Computed values

| compound | symmetry | case | method | remark | calculated smallest direct gap [eV] | experiment |
|---|---|---|---|---|---|---|
| InAl4P3As2 | Imm2 | (100) surface, 8.0 Å film | r2SCAN | - | 1.868 | - |
| ordered Ge₀.₅Si₀.₅O₂ | P2₁/c | (010)-oriented surface, film 6.5 angstroms in thickness | PBE+D3(BJ) | - | 2.945 | - |
| Al3PAsSb | Cm | (010) surface, 4.1 Å film | HSE06@PBE | - | 2.635 | - |
| ordered In₀.₄Ga₀.₂Al₀.₄As | R3m | (112̄0)-oriented surface, film 6.2 angstroms in thickness | r2SCAN | - | 0.870 | - |
| In₃P₂Sb | Imm2 | (100)-oriented surface, film 8.7 angstroms in thickness | HSE06 | - | 1.712 | - |
| Ge3Si | P3m1 | (11-20) surface, 9.9 Å film, hydrogen-capped | LDA | - | 1.376 | - |
| silver indium disulfide (AgInS₂) | Pna2₁ | (100)-oriented surface, film 10.5 angstroms in thickness | LDA | - | 0.802 | bulk AgInS2 (Pna21): band gap = 1.98 eV (300 K, polarized electroreflectance) |
| rock-salt NaCl | - | (110)-oriented surface, film 4.0 angstroms in thickness | HSE06@PBE | - | 5.768 | bulk NaCl (Fm-3m): band gap = 8.97 eV |
| Mo₃Se₅Te | Cm | - | HSE06@PBE | - | 1.843 | - |
| ordered Sc₀.₅Al₀.₅N | R3̄m | - | PBEsol | - | 2.482 | - |
| MoSSe | P3̄m1 | isolated sheet, 5-layer slab | PBE0@PBE | - | 2.200 | - |
| Cd2HgSTe2 | Imm2 | (010) surface, 6.7 Å film | SCAN | - | 1.174 | - |
| titanium(IV) oxide (anatase) | - | (100)-oriented surface, film 7.6 angstroms in thickness | HSE06 | - | 4.349 | bulk TiO2 (anatase, I41/amd): smallest direct gap = 3.98 eV (experiment quoted from earlier work) |
| CNH6F | R3m | sheet, 3 layers | PBE+D3(BJ) | - | 1.029 | - |
| Mg₂PCl | P6̄m2 | (112̄0)-oriented surface, film 9.0 angstroms in thickness | HSE06@PBE | - | 2.665 | - |
| beta-beryllium monoxide | - | (001)-oriented surface, film 4.0 angstroms in thickness | PBE+D3 | - | 4.785 | bulk BeO (wurtzite, P63mc): band gap = 10.6 eV |
| ScGeSbTe₄ | R3m | isolated sheet, number of layers: 1 | LDA | doubtful: the k-points may have missed a band edge, or a crossing of bands | 0.423 | - |
| tetragonal magnesium difluoride | - | (101)-oriented surface, film 7.7 angstroms in thickness | HSE06@PBE | - | 8.301 | bulk MgF2 (P42/mnm): band gap = 12.2 eV |
| ordered AlP₀.₂As₀.₆Sb₀.₂ | Cm | (010)-oriented surface, film 4.1 angstroms in thickness | HSE06@PBE | - | 2.619 | - |
| ordered In₀.₅Ga₀.₅S | P6₃mc | isolated sheet, 4-layer slab | HSE06+D3(BJ) | - | 1.733 | - |
| Ga2Te2ClI | P2/m | sheet, 1 layer | HSE06@PBE | - | 2.744 | - |
| KNaTe | Pnma | (001)-oriented surface, film 4.7 angstroms in thickness | PBE | - | 1.851 | - |
| TiPdSi | F-43m | (110) surface, 10.3 Å film | HSE03 | doubtful: the step to a band edge, which was taken from another method's bands, may not hold here | 0.543 | - |
| PbSnSTe | R3m | (112̄0)-oriented surface, film 4.4 angstroms in thickness | HSE06@PBE | - | 1.923 | - |